Simulation summary

RPBE predicts that a (311) slab of Zr5O2N (No. 15) has a ΔE_H (RPBE) of -1.07 eV.
HSE06+D3 gives KGaTe2 (I-42d) a formation energy from the elements of -0.76 eV per atom.
r2SCAN+rVV10 predicts that a (310) slab of ordered Mg0.25Cd0.75Se (No. 215) (remark: perhaps lowered by a distortion) has an E_surf of 0.63 J m-2.
In the lab, Ti7O13 (P-1) shows a volume of 10.52 Å³/atom (diffraction). r2SCAN+U predicts that Magnéli phase Ti7O13 has a volume of 10.7 Å³/atom.
r2SCAN+rVV10 gives Sc5GeS5 (No. 12) a volume of 19.6 Å³/atom.
r²SCAN gives a (112) slab of LaNiAl6 (No. 123) (NM calculation) a work function of 4.31 eV.
PBEsol predicts that Ba2AlGe2 (C2/m) has a volume of 29.9 Å³/atom.
r²SCAN gives a (001) slab of ZrMoN (No. 129) (slab: large) an E_ads(O) from r2SCAN of 0.38 eV, a *OH adsorption energy ΔE from r2SCAN of -0.82 eV and an E_ads(O) − E_ads(OH) (r²SCAN) of 1.20 eV.
r²SCAN gives a (100) slab of MnFeGa2 (No. 123) an E_surf of 1.48 J m-2.
r2SCAN, of the electrons alone, at long wavelengths predicts that antiperovskite Mg3AsN has a n of 2.930 and a Δn of 0.000.
RPBE predicts that a (11-2) slab of Pd5Ge2 (No. 15) has a ΔE_H (RPBE) of -0.38 eV.
r²SCAN gives Ti3GaC (No. 221) a volume of 14.3 Å³/atom.
Measurements on SrTiN2 (P4/nmm) find a band gap of 1.63 eV (polycrystal, optical absorption edge). G₀W₀@r2SCAN gives SrTiN2 (No. 129) (start: r²SCAN) a minimum direct gap from r²SCAN-based G₀W₀ of 2.09 eV and an offset of the smallest direct gap above the band gap in G0W0 starting from r2SCAN of 0.02 eV.
r2SCAN+U predicts that La3TmCu28O48 (No. 202) has a G of 97 GPa and a modulus of elasticity of 251 GPa.
r²SCAN predicts that a (001) slab of TaMoN (No. 129) (slab: large) has a *NH3 adsorption energy ΔE from r2SCAN of -0.93 eV.
HSE06 predicts that monoclinic LiYO2 (No. 14) has a computed E_g^dir of 5.80 eV.
the study of a defect (r2SCAN, against HSE06's band edges) gives gold at the copper position in Cu3In2GaSe6 (No. 5) a defect formation enthalpy at mid-gap E_F under the growth conditions most favourable to the defect of 0.42 eV.
r²SCAN gives the (01-12) surface of NaMo6Se8 (R-3) an E_surf of 0.41 J m-2.
PBEsol gives Mn2FeSi (No. 216) a maximum local magnetic moment of 2.04 μ_B, a μ_0M_s of 0.00 T, a modulus of the electron spin polarization P(E_F) of 0.00 % and an energy by which FM order is favored over the best competing order of -32 meV per magnetic atom.
r2SCAN+U gives Y2MnFeO6 (No. 14) a volume of 11.3 Å³/atom.
r2SCAN+rVV10 gives a (041) slab of InTe3 (No. 63) a work function of 5.27 eV.
derived from HSE06, and from the study of doping limits (r2SCAN+rVV10, against HSE06's band edges) gives AgIn2SbTe2 (No. 119) a Fermi energy range ΔE_F between the two doping limits of 0.52 eV.
r²SCAN gives a (100) slab of NiIrSi (No. 62) (NM calculation) an E_surf of 1.79 J m-2.
LDA predicts that a (010) slab of TiTe5 (No. 63) has a work function of 4.66 eV.